DFT results

1. corundum-type Ti$_2$O$_3$ in No. 167: rev-vdW-DF2 formation energy per atom -3.09 eV/atom [experiment: formation enthalpy = -1521 kJ/mol (298 K, Kubaschewski thermochemical tables)]